Calculated properties

HSE06 run on BaSrCu2Se2F2 in P4mm finished: electronic permittivity = 5.02, refractive index = 2.24, birefringence = 0.337, reflectance below the gap = 0.147, electronic polarisability = 21.1 Å³ per formula unit
r2SCAN+U and HSE06 run on ZnFeSn2O6 in P1 finished: electronic permittivity = 4.05, ionic permittivity = 8.69, refractive index = 2.01, birefringence = 0.061, reflectance below the gap = 0.113, electronic polarisability = 14.0 Å³ per formula unit
HSE06 run on AgInZrS4 in Imma finished: electronic permittivity = 7.29, refractive index = 2.70, birefringence = 0.124, reflectance below the gap = 0.211, electronic polarisability = 25.7 Å³ per formula unit
HSE06 run on Y2GeWO8 in I-4 finished: electronic permittivity = 3.98, refractive index = 1.99, birefringence = 0.057, reflectance below the gap = 0.110, electronic polarisability = 17.0 Å³ per formula unit
r2SCAN+rVV10 and PBEsol+U run on Co(SCN)2 in C2/m finished: electronic permittivity = 6.04, ionic permittivity = 0.82, refractive index = 2.46, birefringence = 1.026, reflectance below the gap = 0.178, electronic polarisability = 15.7 Å³ per formula unit
HSE06 run on bismuth tantalate in Pnc2 finished: electronic permittivity = 5.15, refractive index = 2.27, birefringence = 0.231, reflectance below the gap = 0.151, electronic polarisability = 11.4 Å³ per formula unit
HSE06 run on NaCo3(HPO4)2(PO4) in C2/c finished: electronic permittivity = 2.90, refractive index = 1.70, birefringence = 0.041, reflectance below the gap = 0.068, electronic polarisability = 19.9 Å³ per formula unit
HSE06 run on TbAgSe2 in I41md finished: electronic permittivity = 7.48, refractive index = 2.73, birefringence = 0.137, reflectance below the gap = 0.216, electronic polarisability = 16.2 Å³ per formula unit
r2SCAN and r2SCAN+rVV10 run on defect chalcopyrite magnesium gallium selenide finished: electronic permittivity = 5.91, ionic permittivity = 2.80, refractive index = 2.43, birefringence = 0.064, reflectance below the gap = 0.174, electronic polarisability = 26.0 Å³ per formula unit; vs lab value: size of the birefringence 0.048 (at 546 nm, polarizing microscope with Berek compensator)
r²SCAN run on wurtzite-derived beryllium silicon nitride finished: electronic permittivity = 4.27, ionic permittivity = 4.17, refractive index = 2.07, birefringence = 0.042, reflectance below the gap = 0.121, electronic polarisability = 4.15 Å³ per formula unit
r2SCAN+U and HSE06 run on Ba2CaCuCr2F14 in C2/c finished: electronic permittivity = 2.38, ionic permittivity = 6.07, refractive index = 1.54, birefringence = 0.009, reflectance below the gap = 0.046, electronic polarisability = 20.4 Å³ per formula unit
r2SCAN+U and HSE06 run on orthorhombic perovskite calcium manganate finished: electronic permittivity = 6.94, ionic permittivity = 29.1, refractive index = 2.63, birefringence = 0.026, reflectance below the gap = 0.202, electronic polarisability = 8.17 Å³ per formula unit
r2SCAN+U and HSE06 run on elpasolite-type (NH4)2NaFeF6 (remark: has imaginary modes) finished: electronic permittivity = 2.13, refractive index = 1.46, birefringence = 0.000, reflectance below the gap = 0.035, electronic polarisability = 10.1 Å³ per formula unit, highest polar longitudinal frequency = 3522 cm-1
HSE06 run on Ruddlesden–Popper Nd2Ti2O5S2 finished: electronic permittivity = 5.65, refractive index = 2.38, birefringence = 0.001, reflectance below the gap = 0.166, electronic polarisability = 25.0 Å³ per formula unit
HSE06 run on InGaN2 in Pmc21 finished: electronic permittivity = 5.97, refractive index = 2.44, birefringence = 0.038, reflectance below the gap = 0.176, electronic polarisability = 7.94 Å³ per formula unit
HSE06 run on Y3WO7 in C2221 finished: electronic permittivity = 4.20, refractive index = 2.05, birefringence = 0.039, reflectance below the gap = 0.118, electronic polarisability = 17.7 Å³ per formula unit